Q: What does Boltzmann equation in r2SCAN, with Mg's mass set to 65.4 give for orthorhombic MgGeN2 (Pna2_1) (temperature: 300, grain: 20, mass of: Mg, mass: 65.4)?
A: The mean LTC at 300 K and 20 nm grain size from BTE calculations with the r2SCAN meta-GGA after changing one element's atomic mass is 8.19 W/(m·K).

Task: estimate the r2SCAN result for Li2Sn2Se3 (C2/c).
Answer: V/N 25.2 Å³/atom

Q: What does r2SCAN, for the best-conducting or the mean polarisation give for Heusler Pd2MnSb (remark: above a zero of ε1 at 1.44 eV that is too damped to count)?
A: The energy of the lowest-lying plasmon mode for the most conducting or the mean polarization is 12.52 eV.

Q: What does r2SCAN+rVV10 give for ZnSc2O4 (Fd-3m)?
A: The crystallographic density D_x is 4.42 g/cm³ and the cohesion energy is 6.30 eV/atom.

Q: What does r2SCAN give for Nb3Te4 (P6_3/m)?
A: The bulk modulus K is 62 GPa.
Measurements on it find a bulk modulus of 70 GPa (synchrotron powder X-ray diffraction in a diamond anvil cell).

Task: estimate the G0W0@r2SCAN result for La3TbO6 (R-3) (remark: 4f levels left out).
Answer: computed direct–fundamental quasiparticle gap difference (G₀W₀, electron–hole interaction neglected) 0.00 eV

Task: estimate the r2SCAN+rVV10, for the best-conducting or the mean polarisation result for Sc2GeO2 (I4/mmm).
Answer: energy of the lowest-lying plasmon mode for the most conducting or the mean polarization 2.20 eV

Task: estimate the r2SCAN result for a Th4Ni2C5(111) slab (Pmmm) (no spin).
Answer: work function 2.72 eV

Task: estimate the r2SCANh result for hexagonal ErGaO3 (remark: 4f levels left out).
Answer: computed minimum direct band gap 4.61 eV and computed electronic band gap E_g with SOC included 4.57 eV

Task: estimate the r2SCAN+rVV10 result for La2InBi4 (P-4m2).
Answer: bulk modulus K 50 GPa

Q: What does PBEsol give for InSnBi (I4_1md)?
A: The crystallographic density D_x is 6.58 g/cm³, the energy relative to the most stable decomposition products is 106 meV/atom and the DOS(E_F) is 0.19 per eV per atom.

Q: What does r2SCAN+rVV10 give for HgCd3Se4 (P-43m)?
A: The BTE-calculated LTC along the a axis at 300 K using r2SCAN is 1.14 W/(m·K), the phonon thermal conductivity along b at 300 K from r²SCAN Boltzmann transport calculations is 1.14 W/(m·K), the c-axis phonon thermal conductivity κ_ph at T = 300 K (Boltzmann transport equation, r²SCAN meta-GGA) is 1.14 W/(m·K), the phonon mean free path at which the normalized cumulative κ_L reaches 0.5 (BTE with r2SCAN, T = 300 K) is 7.5 nm, the average lattice thermal conductivity κ_L at 300 K without isotope scattering (Boltzmann transport equation, r2SCAN) is 1.15 W/(m·K) and the proportion of heat-carrying phonon scattering due to four-phonon interactions in an r2SCAN BTE calculation at 300 K is 46.6 %.